Calculated properties

With CHGNet 0.3.0 (machine-learned potential), we obtain for Ba3O9PbTi2 (space group Amm2, orthorhombic) (at a pressure of 16 GPa) a volume of 13.0 Å³ per atom.
With TPSS, we obtain for barium diiodide (space group Fm-3m, cubic) a volume of 48.2 Å³ per atom. In experiments on BaI2 (Pnma), the volume is 42.18 Å³/atom (diffraction).
With PBEsol, we obtain for Sn5C3 (space group P-43m) a volume of 19.9 Å³ per atom.
Calculations on Ag2NiSn (space group Pm, monoclinic) with MACE-MPA-0 (machine-learned potential) yield a volume of 17.3 Å³ per atom.
With r²SCAN+D3(BJ), we obtain for ordered As2S2Te0.5Se0.5 (space group Imm2, orthorhombic) (-1.5% strain applied along the [100] axis) a volume of 27.8 Å³ per atom.
With MACE-MPA-0 (machine-learned potential), we obtain for Ca2NbO6Sc (space group P4/mmm, tetragonal) (at a pressure of 4.5 GPa) a volume of 12.9 Å³ per atom.
Calculations on S4SnTi (space group Imma, orthorhombic) (+0.5% strain applied along the [010] axis) with PBE yield a volume of 22.5 Å³ per atom.
With SevenNet-0 (machine-learned potential), we obtain for ordered Ba0.5Sr0.5Hf0.5Zr0.5O3 (space group Pmmm, orthorhombic) a volume of 14.8 Å³ per atom.
Calculations on aluminium nitride (space group F-43m, cubic) (+0.75% biaxial strain parallel to (111)) with PBEsol yield a volume of 10.6 Å³ per atom. Measurements on unstrained AlN (P63mc) find a volume of 10.43 Å³/atom (diffraction).
With PBE, we obtain for CdNa4Tl3 (space group P-4m2, tetragonal) (-2% biaxial strain parallel to (100)) a volume of 26.6 Å³ per atom.
With PBEsol, we obtain for T′-phase samarium copper oxide a volume of 12.6 Å³ per atom.
Calculations on Ag6Co5Cu (space group P3m1, trigonal) with PBE yield a volume of 14.6 Å³ per atom.
Calculations on ordered SnS1.5Se0.5 (space group Ima2, orthorhombic) (+1% biaxial strain parallel to (001)) with PBEsol yield a volume of 24.3 Å³ per atom.
With PBEsol, we obtain for HfSi6Ta2 (space group C222, orthorhombic) a volume of 14.8 Å³ per atom.
Calculations on CMoNTi (space group P3m1, trigonal) (-0.5% strain applied along the [0001] axis) with PBE yield a volume of 10.3 Å³ per atom.
With LDA, we obtain for Ag3F8H4Li (space group R-3m, rhombohedral) a volume of 11.6 Å³ per atom.
With PBE, we obtain for ordered PbS0.25Se0.25Te0.5 (space group P2/m, monoclinic) a volume of 31.8 Å³ per atom.
With PET-OMat-S (machine-learned potential), we obtain for CdZnSe2 (space group R3m) a volume of 26.7 Å³ per atom.
With r²SCAN, we obtain for Li4TiCO6 (space group C2) (-2% biaxial strain in the (001) plane) a volume of 9.8 Å³ per atom.
Calculations on ordered In0.25Ga0.75Se0.75S0.25 (space group P3m1, trigonal) (+0.5% strain applied along the [0001] axis) with r²SCAN+rVV10 yield a volume of 25.1 Å³ per atom.
Calculations on C2SiZr (space group R3m, rhombohedral) with SevenNet-l3i5 (machine-learned potential) yield a volume of 13.9 Å³ per atom.
Calculations on As3BiGaIn3 (space group Amm2, orthorhombic) with MACE-MPA-0 (machine-learned potential) yield a volume of 30.9 Å³ per atom.
Calculations on CNV2 (space group P4/mmm, tetragonal) (at a pressure of 8 GPa) with GFN1-xTB (tight binding) yield a volume of 8.2 Å³ per atom.
With optB88-vdW, we obtain for Ba2TiSnO6 (space group Fm-3m) a volume of 13.9 Å³ per atom.